{"formula": "rhombohedral CY2", "sg": "R-3m, No. 166", "xc": "GGA-PBE", "mean density of states in a window of roughly ±0.2 eV centred on EF [states/eV per atom]": 0.913, "avg. Fermi velocity vF [10⁵ m/s]": 2.185}
{"formula": "hexagonal GeLaSi", "sg": "P63/mmc, No. 194", "xc": "r²SCAN", "mean density of states in a window of roughly ±0.2 eV centred on EF [states/eV per atom]": 0.683, "direction-averaged Drude plasma frequency [eV]": 6.107, "in-plane Drude plasma frequency [eV]": 6.675, "bare c-axis plasma frequency ωp,c [eV]": 4.775, "orientationally averaged ρλ figure of merit [10⁻¹⁶ Ω m²]": 9.112, "bulk resistivity × MFP, basal plane [10⁻¹⁶ Ω m²]": 7.878}
{"formula": "epsilon-H2Ti", "case": "at 3 GPa", "xc": "r2SCAN+rVV10", "mean density of states in a window of roughly ±0.2 eV centred on EF [states/eV per atom]": 0.302}
{"formula": "orthorhombic CMoSiW", "sg": "Pmm2, No. 25", "xc": "DFT-LDA", "mean density of states in a window of roughly ±0.2 eV centred on EF [states/eV per atom]": 0.450, "avg. Fermi velocity vF [10⁵ m/s]": 4.070}
{"formula": "face-centered cubic Pb", "xc": "MS2", "mean density of states in a window of roughly ±0.2 eV centred on EF [states/eV per atom]": 0.489, "avg. Fermi velocity vF [10⁵ m/s]": 14.49}
{"formula": "rock-salt HfN", "experimental value": "HfN (Fm-3m): plasma energy = 8.09 eV (film, 295 K, Drude-Lorentz fit to published optical spectra)", "xc": "GGA-PBEsol", "mean density of states in a window of roughly ±0.2 eV centred on EF [states/eV per atom]": 0.303, "avg. Fermi velocity vF [10⁵ m/s]": 10.95, "direction-averaged Drude plasma frequency [eV]": 9.319, "orientationally averaged ρλ figure of merit [10⁻¹⁶ Ω m²]": 6.507}
{"formula": "cubic Ta", "sg": "Im-3m, No. 229", "experimental value": "plasma energy = 7.2 eV (295 K, Drude fit)", "xc": "optB88-vdW", "mean density of states in a window of roughly ±0.2 eV centred on EF [states/eV per atom]": 1.372, "avg. Fermi velocity vF [10⁵ m/s]": 5.884, "direction-averaged Drude plasma frequency [eV]": 8.881, "orientationally averaged ρλ figure of merit [10⁻¹⁶ Ω m²]": 4.189}
{"formula": "rock-salt NZr", "case": "at 16 GPa", "experimental value": "NZr (Fm-3m): plasma energy = 7.35 eV (film, 295 K, Drude-Lorentz fit to published optical spectra)", "xc": "optB88-vdW", "mean density of states in a window of roughly ±0.2 eV centred on EF [states/eV per atom]": 0.320, "avg. Fermi velocity vF [10⁵ m/s]": 10.48, "direction-averaged Drude plasma frequency [eV]": 9.033, "orientationally averaged ρλ figure of merit [10⁻¹⁶ Ω m²]": 6.477}
{"formula": "trigonal CaSb2Zn2", "sg": "P-3m1, No. 164", "xc": "GGA-PBE", "mean density of states in a window of roughly ±0.2 eV centred on EF [states/eV per atom]": 0.037}
{"formula": "Laves phase Bi2Rb", "case": "on the lattice of KBi2", "xc": "SCAN", "remark": "doubtful", "mean density of states in a window of roughly ±0.2 eV centred on EF [states/eV per atom]": 0.277}
{"formula": "hexagonal CGa2S", "sg": "P63/mmc, No. 194", "xc": "GGA-PBE", "mean density of states in a window of roughly ±0.2 eV centred on EF [states/eV per atom]": 0.167}
{"formula": "orthorhombic Mo2TaW", "sg": "Cmm2, No. 35", "xc": "DFT-LDA", "mean density of states in a window of roughly ±0.2 eV centred on EF [states/eV per atom]": 0.448, "avg. Fermi velocity vF [10⁵ m/s]": 7.104}
{"formula": "rock-salt SbSn", "xc": "GGA-PBEsol", "mean density of states in a window of roughly ±0.2 eV centred on EF [states/eV per atom]": 0.443, "avg. Fermi velocity vF [10⁵ m/s]": 13.60, "modulus of rigidity (Hill average) [GPa]": 28.48, "E_Hill [GPa]": 73.67, "C11 [GPa]": 142.3, "C12 [GPa]": 18.02}
{"formula": "cubic SnV3", "sg": "Pm-3n, No. 223", "case": "on the lattice of Nb3Sn", "xc": "GGA-PBEsol", "mean density of states in a window of roughly ±0.2 eV centred on EF [states/eV per atom]": 1.662}
{"formula": "infinite-layer CaCuO2", "xc": "GGA-PBE", "mean density of states in a window of roughly ±0.2 eV centred on EF [states/eV per atom]": 0.176, "avg. Fermi velocity vF [10⁵ m/s]": 6.676}
{"formula": "Ti2RuAl5", "sg": "P4/mmm", "case": "on the lattice of W2RuAl5", "xc": "LAK", "mean density of states in a window of roughly ±0.2 eV centred on EF [states/eV per atom]": 0.743}